HSE06 gives Mg2CdZnSe4 [I-42m] a theoretical max. energy gap near EF of 2.677 eV and a theoretical HOMO-LUMO energy gap ΔEHL of 2.677 eV.

PBEsol predicts that Ag_Mg in KMg4Sb3 [P4/mmm] (on 1 of 16 sublattice sites) has a theoretical max. energy gap near EF of 0.562 eV and a theoretical HOMO-LUMO energy gap ΔEHL of 0.000 eV.

PBE0-1/3 gives Sr9Sn3O2 [P-3m1] a theoretical max. energy gap near EF of 1.233 eV and a theoretical HOMO-LUMO energy gap ΔEHL of 1.233 eV.

Experiment gives RuSi (P213) a band gap of 0.31 eV (activated resistivity). mTASK gives FeSi-type RuSi [P2_13] a theoretical max. energy gap near EF of 0.348 eV and a theoretical HOMO-LUMO energy gap ΔEHL of 0.348 eV.

PBEsol gives In4Al2P3As3 [Pmm2] a theoretical max. energy gap near EF of 0.640 eV and a theoretical HOMO-LUMO energy gap ΔEHL of 0.640 eV.

HSE06 predicts that RbK2TeH [P4/mmm] has a theoretical max. energy gap near EF of 3.417 eV and a theoretical HOMO-LUMO energy gap ΔEHL of 3.417 eV.

PBEsol predicts that Cu_Zn in K2ZnBr4 [P2_1/m] (dopant: Cu, 25%) has a theoretical max. energy gap near EF of 3.025 eV and a theoretical HOMO-LUMO energy gap ΔEHL of 0.116 eV.

HSE06 predicts that Ca_K in KAuCdSe2 [P-1] (on 1 of 6 sublattice sites) has a theoretical max. energy gap near EF of 1.879 eV and a theoretical HOMO-LUMO energy gap ΔEHL of 0.000 eV.